DFT results

| Compound | Space group | Case | experiment | Method | Remark | Result |
|---|---|---|---|---|---|---|
| MgGa2Te4 | I-42m | - | - | r2SCAN | signs depend on the cell's orientation | second-harmonic generation coefficient d14 -67.3 pm/V |
| InGeS3 | P-31m, no. 162 | holes | - | HSE06 + SOC | - | thermoelectric power at 300 K and a carrier density of 1e+18 cm⁻³ 637 uV/K; thermoelectric power at 300 K and a carrier density of 1e+19 cm⁻³ 439 uV/K; thermoelectric power at 300 K and a carrier density of 1e+20 cm⁻³ 242 uV/K; thermoelectric power at 300 K and a carrier density of 1e+21 cm⁻³ 68 uV/K |
| Sr3BCNCl2 | Pnma, no. 62 | at 300 K | - | r2SCAN | - | median mean free path of heat-carrying phonons 7.4 nm; median group velocity v_g of the heat carriers 2.0 km s⁻¹; median phonon lifetime (heat-carrying modes) 3.9 ps |
| La2AgP2O | C2/m | holes | - | r2SCAN + SOC | The undoped crystal's own electrons and holes change the coefficient by 10 μV/K or more up to 10¹⁹ per cm³ at 600 K and up to 10²⁰ at 900 K, and the second set's often at heavier doping and lower temperature too. Those values hang on the gap, and on giving electrons and holes the same relaxation time. r2SCAN usually makes a gap too narrow. HSE06 gives these bands a gap of 0.57 eV | thermoelectric power at 600 K and a carrier density of 1e+18 cm⁻³ 77 uV/K; thermoelectric power at 600 K and a carrier density of 1e+19 cm⁻³ 313 uV/K; thermoelectric power at 600 K and a carrier density of 1e+20 cm⁻³ 178 uV/K; thermoelectric power at 600 K and a carrier density of 1e+21 cm⁻³ 45 uV/K |
| barium magnesium orthosilicate | P63, no. 173 | - | - | r2SCAN | - | strongest IR peak position 911 cm-1; I_IR of the strongest band 1104 km/mol; IR intensity summed over all modes 4094 km/mol; max. polar LO freq. 997 cm-1 |
| MnF2 | Pbcn | - | MnF2 (P42/mnm): size of the birefringence 0.029 (at 632 nm); MnF2 (rutile, P42/mnm): electronic permittivity 2.25 (single crystal, along c, infrared reflectivity), refractive index 1.476 (single crystal) | r2SCAN+U and HSE06 | - | clamped-ion dielectric permittivity ε(∞) 2.31; ionic contribution to the dielectric constant 5.74; refractive index 1.52; double refraction 0.012; below-gap reflectance 0.042; electronic polarisability 2.80 Å³ per formula unit |
| Ca2HfO4 | Pbam, no. 55 | - | - | r2SCAN | - | enthalpy of formation -3.5 eV atom⁻¹ |
| lithium oxybromide antiperovskite | - | at 300 K | - | r2SCAN | - | cubic anharmonic force as a percentage of the harmonic force at classical thermal displacements 17; four-phonon percentage of the total scattering rate of heat-carrying phonons 15; percentage contribution of tunneling to thermal conductivity 8 |
| La2O2(SeO3) | Pc, no. 7 | - | - | r2SCAN | - | n for E ∥ (θ = 72° from z, φ = 0° from x) 1.895; refractive index for polarisation parallel to the b-axis 1.910; n (E ∥ c) 1.942 |
| Ti3Pd4Sb4 | I-42m | - | - | r2SCAN | signs depend on the cell's orientation | second-harmonic generation coefficient d14 -50.9 pm/V |
| Bi2O2(SO4) | C2/c, no. 15 | electrons | - | r2SCAN + SOC | - | thermoelectric power at 300 K and a carrier density of 1e+18 cm⁻³ -524 uV/K; thermoelectric power at 300 K and a carrier density of 1e+19 cm⁻³ -328 uV/K; thermoelectric power at 300 K and a carrier density of 1e+20 cm⁻³ -151 uV/K; thermoelectric power at 300 K and a carrier density of 1e+21 cm⁻³ -59 uV/K |
| chalcopyrite MgSnAs2 | - | - | - | r2SCAN | - | constant-volume temperature coefficient of the bandgap at 300 K -0.37 meV/K; electron-phonon zero-point renormalization of the band gap (fixed lattice) -42 meV; electron-phonon renormalization of the band gap at 300 K (fixed lattice) -127 meV |